Simulation summary

SOGGA predicts that Mg<sub>2</sub>TiNbIr<sub>2</sub>Zn<sub>2</sub> in #115 has an enthalpy of formation of -0.35 eV/atom. r²SCAN+D3(BJ) gives C<sub>6</sub>H<sub>7</sub>FO<sub>3</sub> in #1 (4 GPa) a m<sub>e</sub>* of 1.90 m_e. PET-OMAD-S (machine-learned potential) gives YBiS in #129 a volume of 24.7 Å³/atom. PBEsol predicts that Mn<sub>4</sub>AuC<sub>2</sub>As in #187 has a K<sub>0</sub> of 204 GPa. HSE06 predicts that Sc6SiTe4S in C2/m has a wavenumber of the lowest-lying optical phonon at the Brillouin zone centre (negative if imaginary) of 62.89 cm-1. G0W0+BSE predicts that PbN3I in P21/m, #11 has a R at 589 nm of 21.31 % and a refractive index n (λ = 589 nm) of 2.715. HSE06 gives InGa<sub>5</sub>AsSb<sub>5</sub> in #156 (under uniaxial strain of +1.2% in the [0001] direction) a calculated lowest direct band-gap energy E<sub>dir</sub> of 0.524 eV. PBEsol gives Zr<sub>2</sub>WTi<sub>2</sub>C<sub>5</sub> in #166 (R-3m chemical order, 25% hetero-pairs) a θ<sub>D</sub> from elastic constants of 734.6 K. HSE03 predicts that Heusler Ni<sub>2</sub>CuSn has a mean density of states in a window of roughly ±0.2 eV centred on E<sub>F</sub> of 0.392 states/eV per atom and an average v<sub>F</sub> of 8.577 10⁵ m/s. r2SCAN predicts that NbMoWPt<sub>2</sub>Si<sub>6</sub> in #1 (P1 chemical order, 0% hetero-pairs) has a theoretical density of 9.719 g/cc, a mean nearest-neighbour distance of 2.495 Å, a cell parameter a of 4.739 Å, a b-axis length of 6.566 Å and a unit-cell parameter c of 11.16 Å. r²SCAN+D3(BJ) gives C<sub>18</sub>H<sub>10</sub>I<sub>2</sub>O<sub>2</sub>S<sub>2</sub> in #14 an enthalpy of formation of -0.11 eV/atom. mBEEF predicts that TiCuAl<sub>2</sub> in #123 has a volume of 14.4 Å³/atom. r2SCAN predicts that YCu<sub>2</sub>As<sub>2</sub> in #164 has an enthalpy of formation of -0.74 eV/atom. PET-OMat-S (machine-learned potential) predicts that Ba<sub>2</sub>CaAs<sub>2</sub> in #36 has a volume of 36.7 Å³/atom. PBEsol gives RbLiCuSe<sub>2</sub> in #119 a mean density of states in a window of roughly ±0.2 eV centred on E<sub>F</sub> of 0.618 states/eV per atom, an isotropic shear modulus μ (Hill approximation) of 13.52 GPa, an E<sub>VRH</sub> of 35.40 GPa, an elastic stiffness constant C<sub>11</sub> of 52.10 GPa, an elastic stiffness constant C<sub>12</sub> of 17.67 GPa and an elastic stiffness constant C<sub>13</sub> of 27.58 GPa. MACE-MPA-0 (machine-learned potential) gives Ti<sub>3</sub>Nb<sub>2</sub>Mo<sub>2</sub> in #12 an enthalpy of formation of -0.06 eV/atom. MACE-MPA-0 (machine-learned potential) predicts that Mg<sub>2</sub>Hg<sub>3</sub>Se<sub>4</sub>Te in #44 has a wavenumber of the lowest-lying optical phonon at the Brillouin zone centre (negative if imaginary) of 16.13 cm-1. PBEsol predicts that Sr<sub>2</sub>Sn<sub>3</sub>O<sub>8</sub> in #12 has a calculated energy gap of 2.39 eV. r2SCAN gives SrMgPd<sub>2</sub>Hg in #119 (fixed SrMgPd<sub>2</sub>Zn cell) a mean density of states in a window of roughly ±0.2 eV centred on E<sub>F</sub> of 0.335 states/eV per atom, an isotropic shear modulus μ (Hill approximation) of 20.50 GPa, an E<sub>VRH</sub> of 57.41 GPa, an elastic stiffness constant C<sub>11</sub> of 113.6 GPa, an elastic stiffness constant C<sub>12</sub> of 69.37 GPa and an elastic stiffness constant C<sub>13</sub> of 98.46 GPa. mBJ predicts that K<sub>2</sub>H<sub>2</sub>Te in #15 (remark: doubtful) has a m<sub>e</sub>* of 0.67 m_e. PBEsol gives CsBe<sub>4</sub>Sb<sub>3</sub> in #123 a mean density of states in a window of roughly ±0.2 eV centred on E<sub>F</sub> of 0.049 states/eV per atom, an isotropic shear modulus μ (Hill approximation) of 20.04 GPa, an E<sub>VRH</sub> of 50.95 GPa, an elastic stiffness constant C<sub>11</sub> of 86.71 GPa, an elastic stiffness constant C<sub>12</sub> of 13.99 GPa and an elastic stiffness constant C<sub>13</sub> of 21.32 GPa. r²SCAN+SOC predicts that Au<sub>4</sub>Ag<sub>4</sub>Si in #139 has a mean density of states in a window of roughly ±0.2 eV centred on E<sub>F</sub> of 0.275 states/eV per atom. r²SCAN+rVV10 predicts that Ti<sub>2</sub>Ta<sub>2</sub>Ru<sub>2</sub>Co<sub>3</sub>Ni<sub>3</sub> in #8 (remark: doubtful: it includes the strain energy of another functional's geometry) has a configurational energy (R3m ordering taken as zero) of -2.534 meV atom⁻¹. vdW-DF-cx gives Hf<sub>3</sub>NbCN<sub>3</sub> in #38 ((001) in-plane biaxial strain of -1.5%, no out-of-plane cell relaxation) a mean density of states in a window of roughly ±0.2 eV centred on E<sub>F</sub> of 0.285 states/eV per atom. PBEsol predicts that CrRu3 in Pm-3m has a volume of 12.9 Å³/atom. BEEF-vdW gives Mg<sub>2</sub>La<sub>3</sub>Sn in #65 (ε = +2.4% along [010], all other strain components zero) a mean density of states in a window of roughly ±0.2 eV centred on E<sub>F</sub> of 1.051 states/eV per atom, a strain energy per atom of 3.678 meV atom⁻¹ and a stress along the uniaxial loading direction (positive for tension) of 1.562 GPa. r2SCAN gives Mg<sub>3</sub>SnSe<sub>2</sub>Te<sub>2</sub> in #160 a m<sub>e</sub>* of 0.25 m_e. MACE-MPA-0 (machine-learned potential) predicts that Rh<sub>3</sub>Ni<sub>5</sub> in #65 has a volume of 12.3 Å³/atom. rVV10 gives coronene (C<sub>24</sub>H<sub>12</sub>) (2 GPa) a volume of 8.6 Å³/atom. In experiments on C24H12 (P21/c) at ambient pressure, the volume is 9.92 Å³/atom (diffraction). PBE0 gives CaC<sub>2</sub> (calcium carbide) in #139 ((110)-plane biaxial strain: -1.2%) a calculated lowest direct band-gap energy E<sub>dir</sub> of 4.275 eV. SevenNet-0 (machine-learned potential) predicts that Ca<sub>2</sub>Co<sub>3</sub>Zn in #166 has an isotropic shear modulus μ (Hill approximation) of 23.34 GPa, an E<sub>VRH</sub> of 63.29 GPa, an elastic stiffness constant C<sub>11</sub> of 122.2 GPa, an elastic stiffness constant C<sub>12</sub> of 65.43 GPa, an elastic stiffness constant C<sub>13</sub> of 50.23 GPa and an elastic stiffness constant C<sub>33</sub> of 94.53 GPa. HSE12s predicts that Mn<sub>3</sub>Ga in #25 has a volume of 18.2 Å³/atom.